Experiment gives unstrained CoCsCl3 (P63/mmc) an ordered moment of 3.11 μB (single crystal, for Co, neutron diffraction). According to PBEsol, CoCsCl3 (P63/mmc, #194) (+2.25% biaxial strain parallel to (0001), zero out-of-plane strain) has an electronic density of states near the Fermi level (within about 0.2 eV) of 0.882 states/eV per atom, a spin polarization near the Fermi level of -98.65 %, a max. atomic spin moment ms of 2.437 μ_B, a strain-induced change in total energy of 2.605 meV/atom and a mean in-plane normal stress in the tension-positive convention of 0.813 GPa.
According to r2SCAN, In2Ca6O (Fm-3m, #225) (+2% biaxial strain parallel to (110), zero out-of-plane strain) has an electronic density of states near the Fermi level (within about 0.2 eV) of 1.001 states/eV per atom, a strain-induced change in total energy of 5.945 meV/atom and a mean in-plane normal stress in the tension-positive convention of 1.679 GPa.
According to PBEsol, VBaS3 (Pm-3m, #221) has an electronic density of states near the Fermi level (within about 0.2 eV) of 0.549 states/eV per atom and a spin polarization near the Fermi level of 19.47 %.
At the r2SCAN level, Ga2ZnCuSc4 (R-3m, #166) shows an electronic density of states near the Fermi level (within about 0.2 eV) of 0.655 states/eV per atom.